First-principles data

| Compound | Space group | System | Functional | Remark | Result | experimental value |
|---|---|---|---|---|---|---|
| Sc2InAl2N5(110) surface | C2/m | t_film = 8.8 Å | PET-OMAD-S (machine-learned potential) | - | surface energy 2.29 J/m2 | - |
| MnZnTe2 | R3m | neutral Te antisite on the Mn site, supercell size: 28 atoms, reference: pure elements | PBEsol | not the ground state | formation energy 0.40 eV | - |
| ZrSeF2 | P4/mmm | Sb substituting for Zr, 1 in 8 | PBE | doubtful | net spin moment of the cell 0.106 μB; largest spin moment on one atom 0.023 μB | - |
| Cd2Hg2SeTe3(11-20) surface | R3m | t_film = 11.6 Å | r²SCAN | - | ionization energy 5.36 eV | - |
| C14 Laves phase TaCo2 | - | - | PET-OMat-S (machine-learned potential) | - | volume 12.6 Å³/atom | TaCo2 (Fd-3m): volume = 12.59 Å³/atom (diffraction) |
| Sn2SSe2Te | Pm | sheet, 2 layers | LDA | - | density of states within about 0.2 eV of the Fermi level 0.142 states/eV per atom | - |
| TaTiNb2O8 | Pmmm | - | MACE-MPA-0 (machine-learned potential) | - | bulk modulus 210 GPa | - |
| Hg4Zn2S3Te3 | Pm | - | PET-OMAD-S (machine-learned potential) | - | volume 27.3 Å³/atom | - |
| wurtzite magnesium telluride(11-20) surface | - | t_film = 20.5 Å | r²SCAN | - | ionization energy 6.20 eV | - |
| elemental rhodium (Rh) | - | (111)-oriented film, with a thickness of about 11 Å | LDA | - | density of states within about 0.2 eV of the Fermi level 1.529 states/eV per atom | - |
| Mg4ZnO5(100) surface | C2/m | t_film = 17.2 Å | r²SCAN | - | computed smallest direct gap 0.608 eV | - |
| rhombohedral germanium(II) selenide(11-20) surface | R3m | t_film = 21.5 Å | r²SCAN | - | electron affinity 4.17 eV | GeSe (Pnma): electron affinity = 4.27 eV (ionisation energy less the band gap) |
| W3MoS7Se | P3m1 | Sb-for-Se substitution, 1 of 4 replaced | PBE | doubtful: the moment doesn't fit the electron count, so bands are partly filled on this k-mesh | net spin moment of the cell 0.618 μB; largest spin moment on one atom 0.150 μB | - |
| Si2CGe | R3m | Ga-for-Si substitution (3-fold site), 1 of 14 replaced | PBEsol | doubtful | density of states within about 0.4 eV of the Fermi level 0.202 states/eV per atom | - |
| GaAl4P4As | R3m | (11-20) surface, 7.8 Å film | LDA | - | computed band gap 1.26 eV | - |
| Ni3Fe | I4/mmm | (100) surface, 7.0 Å film | PBEsol | - | net magnetic moment 1.20 μB/atom | - |
| boron nitride (BN) | P-6m2 | - | LDA | doubtful | hole mass (harmonic mean over directions) 0.900 m_e | - |
| HfSeTe | - | neutral Te vacancy in a sheet, 48-atom cell | PBEsol | - | computed gap between filled and empty levels 0.000 eV | - |
| sinoite (disilicon dinitride oxide) | - | - | SCAN | - | hole mass (harmonic mean over directions) 2.376 m_e | - |
| Ca3Ga8 | Immm | Zn-for-Ga substitution (site 2 of 4), 6.25% Zn doping | r2SCAN+SOC | - | density of states within about 0.4 eV of the Fermi level 0.314 states/eV per atom | - |
| SiGe | P3m1 | P-for-Si substitution (next to 3 Ge and 1 Si), 1 of 12 replaced | HSEsol | - | computed gap between filled and empty levels 0.000 eV | - |
| Ti2SiGe | P-6m2 | neutral vacant Si site, 36 atoms per supercell | TPSS | - | density of states within about 0.4 eV of the Fermi level 0.646 states/eV per atom | - |
| Sc2AlN3 | P-3m1 | (10-10) surface, 10.7 Å film | vdW-DF | - | electron affinity 2.82 eV | - |
| Ti2N2S | Cmc21 | - | AM05 | - | hole mass (harmonic mean over directions) 1.399 m_e | - |
| MgSiO3 | - | (100) film, about 10 Å thick (on the ordered crystal's own axes) | PBEsol | - | lattice constant a 2.800 Å; lattice constant b 6.335 Å; mean distance to the nearest neighbour 1.774 Å; height between the outermost atoms 9.226 Å | - |
| caesium chloride (CsCl) | - | (110)-oriented film, approximately 8 Å thick, with Rb on the outermost Cs sites | r²SCAN | - | ionization energy 5.90 eV | - |
| VSeTe | P-3m1 | two-dimensional structure, 1 ML | LDA | doubtful: it includes the strain energy of another functional's geometry | cleavage energy 0.26 J/m2 | - |
| ScInAlGaO6 | R3 | - | MACE-MPA-0 (machine-learned potential) | - | elastic Debye temperature 590.1 K | - |
| Ga4AsPSb2 | Pm | - | PBE | - | formation energy -0.23 eV/atom | - |
| L10 NiFe(110) surface | - | t_film = 8.8 Å | RPBE | - | work function 4.02 eV | - |
| Ge2Si3 | C2/m | neutral vacant Ge site (next to 1 Ge and 3 Si), 30 atoms per supercell | LDA | - | net spin moment of the cell 0.002 μB; largest spin moment on one atom 0.000 μB | - |
| ZrMoN2 | P-6m2 | - | PBEsol | - | formation energy -1.12 eV/atom | - |